Computed values

KNaZn3O4 [Cm] was studied in AFQMC on the volume (with the RPA's size correction), where its auxiliary-field QMC bulk modulus B equals 85.9 GPa, its V$_{AFQMC}$ equals 13.49 Å³ per atom and its volume correction ΔV/V from AFQMC equals 1.0 %.

Within AFQMC on the volume (with the RPA's size correction), zincblende GaAs [F-43m, #216] is found to have an auxiliary-field QMC bulk modulus B of 82.9 GPa, a V$_{AFQMC}$ of 22.53 Å³ per atom and a volume correction ΔV/V from AFQMC of -0.9 %. Experiment gives it a bulk modulus of 75 GPa (cubic) and a volume of 22.59 Å³/atom (diffraction).

LiCdPS$_4$ [I-4, #82] was studied in AFQMC on the volume (with the RPA's size correction), where its auxiliary-field QMC bulk modulus B equals 30.4 GPa, its V$_{AFQMC}$ equals 22.97 Å³ per atom and its volume correction ΔV/V from AFQMC equals -2.5 %.

Within AFQMC on the volume (with the RPA's size correction), Sc$_4$C$_3$ [I-43d, #220] is found to have an auxiliary-field QMC bulk modulus B of 121.7 GPa, a V$_{AFQMC}$ of 13.31 Å³ per atom and a volume correction ΔV/V from AFQMC of -0.3 %. When it is measured, the bulk modulus is 157 GPa.